DFT results

At the DFT-HSE06 level, sodium iodide (NaI) (F-43m, no. 216) shows a volume of 45 Å³/atom. When NaI (Fm-3m) is measured, the volume is 33.90 Å³/atom (diffraction).